Calculated properties

Compound; Space group; Case; Theory; Remark; Result; expt.
Fe4Pt2Pd intermetallic; I4mm, #107; -; EAM (force field); doubtful: it relaxed to a cell whose proportions differ from the given one's by over 8%; volume 12.7 Å³ per atom; -
V3Ir intermetallic; Fm-3m, #225; -; HISS+SOC; -; calculated band gap 0.00 eV; V3Ir (A15, Pm-3n): band gap 0 eV (a metal, no gap)
MgGa intermetallic; P-6m2, #187; -; r2SCAN+rVV10; -; density of states within about 0.4 eV of the Fermi level 0.321 states/eV per atom; -
Mg4RuRhIrAu; P2/m, #10; -; DFT (r2SCAN); -; "density of states within about 0.4 eV of the Fermi level 0.649 states/eV per atom; energy of mixing from Mg4Rh2IrAu and Mg4Ru2IrAu in the R-3m structure 3.029 meV/atom"; -
TiMnRuAl intermetallic; F-43m, #216; (110)-oriented surface, 6.3 Å thick; PBEsol+DMFT; -; "largest lasting moment of a d shell in the paramagnet 3.255 μB; largest instantaneous moment of a d shell 3.455 μB"; -
NdFe4Al8 intermetallic; I4/mmm, #139; neutral antisite iron on the aluminum sublattice (Fe_Al) (14-fold site), 26 atoms per supercell, pure elements as reference; DFT (r2SCAN); doubtful: it includes the strain energy of another functional's geometry; defect formation energy 0.61 eV; -
chalcopyrite copper indium sulfide; -; -; WC; -; "calculated widest gap near the Fermi level 0.206 eV; calculated gap between filled and empty levels 0.206 eV"; band gap 1.5 eV (optical absorption and thermoreflectance)
W2PtPd3 intermetallic; Pmm2, #25; (110)-oriented surface, 6.8 Å thick; r2SCAN+SOC; -; work function 5.14 eV; -